Computed values

We ran RPBE on molybdenum and found that its density of electronic states g(E) within roughly 0.2 eV on either side of the Fermi level is 0.630 states/eV per atom, its average electron speed at the Fermi level is 7.746 10⁵ m/s, its Drude plasma energy ħω_p averaged over directions is 8.405 eV and its direction-averaged ρλ is 6.202 10⁻¹⁶ Ω m². Experiment gives it a plasma energy of 7.46 eV (by Drude fit to optical constants). Experiment gives Mo (Im-3m) a product of resistivity and mean free path of 7.7 10⁻¹⁶ Ω m² (film, 295 K, by Fuchs' model, Fuchs-Sondheimer fit of resistivity against thickness). When ZnGeN2 in R-3m (+0.5% biaxial strain in the (0001) plane) is calculated with MACE-MPA-0 (machine-learned potential), the energy difference ΔE with respect to the unstrained lattice is 0.703 meV atom⁻¹ and the average in-plane stress (tensile positive) is 2.222 GPa. When B3 beryllium telluride is calculated with PBE+D3(BJ), the calculated band gap E$_{g}$ is 1.9 eV. As measured, BeTe (F-43m) has a band gap of 2.8 eV. We ran GW (G0W0 from PBE) on antifluorite rubidium oxide and found that its calculated band gap E$_{g}$ is 2.6 eV. When hexagonal lanthanum oxysulfide in #164 (at 16 GPa) is calculated with HSE06@PBE, the calculated band gap E$_{g}$ is 4.4 eV. We ran DFT-PBEsol on zinc oxide (biaxially strained by -0.8% in the (0001) plane) and found that its lattice strain Δd/d$_{0}$ of the (0001) planes is 0.810 %. We ran DFT-PBEsol on cadmium fluoride in #136 and found that its cell volume per atom is 15 A^3/atom. As measured, CdF2 (Fm-3m) has a volume of 13.03 Å³/atom (diffraction). We ran PET-OMAD-S (machine-learned potential) on ordered InP$_{0.5}$As$_{0.5}$ in #122 and found that its cell volume per atom is 27 A^3/atom.